LaHCl2 (No. 194), neutral vacant La site (VLa), 32-atom supercell; HSE06+D3(BJ); theoretical widest gap near the Fermi level 2.569 eV; theoretical gap between filled and empty levels 2.569 eV; net spin moment of the cell 1 μB; largest spin moment on one atom 0.484 μB
wolframite-type GaTaO4, S-for-O substitution (SO) (next to 1 Ga and 2 Ta), 6.25% S substitution; r²SCAN+D3(BJ); theoretical widest gap near the Fermi level 2.693 eV; theoretical gap between filled and empty levels 2.693 eV; vs expt.: undoped GaTaO4 (P2/c): band gap = 4.61 eV (powder, diffuse reflectance)
GeBi2Te4 (No. 166), Pt-for-Ge substitution (PtGe), 1 out of 4; HSE06; theoretical widest gap near the Fermi level 0.359 eV; theoretical gap between filled and empty levels 0.359 eV; net spin moment of the cell 1.994 μB; largest spin moment on one atom 0.663 μB; vs expt.: undoped GeBi2Te4 (R-3m): optical gap = 0.23 eV (298 K)
InGa2Al3P6 (No. 156), neutral vacant In site (VIn), 48-atom supercell; DD-r²SCANH (remark: doubtful: the moment doesn't fit the electron count, so bands are partly filled on this k-mesh); theoretical widest gap near the Fermi level 1.186 eV; theoretical gap between filled and empty levels 0.000 eV; net spin moment of the cell 1.5 μB; largest spin moment on one atom 0.348 μB
chalcopyrite AgAlS2, In-for-Ag substitution (InAg), 1 out of 8; LDA; theoretical widest gap near the Fermi level 0.565 eV; theoretical gap between filled and empty levels 0.216 eV; vs expt.: undoped AgAlS2 (I-42d): band gap = 3.19 eV (single crystal, 300 K, thermoreflectance)
SrSb2Se4 (No. 43), I-for-Se substitution (ISe) (4-fold site), 1 out of 16; r²SCAN+D3(BJ); theoretical widest gap near the Fermi level 1.040 eV; theoretical gap between filled and empty levels 0.000 eV
InAl4P5 (No. 8), Mg-for-In substitution (MgIn), 1 out of 5; r²SCAN+SOC; theoretical widest gap near the Fermi level 1.796 eV; theoretical gap between filled and empty levels 0.000 eV
Hg2NiTeO6 (No. 148), neutral Te antisite on the Hg site (TeHg), 40-atom supercell; B3LYP (remark: not the ground state; doubtful); theoretical widest gap near the Fermi level 1.508 eV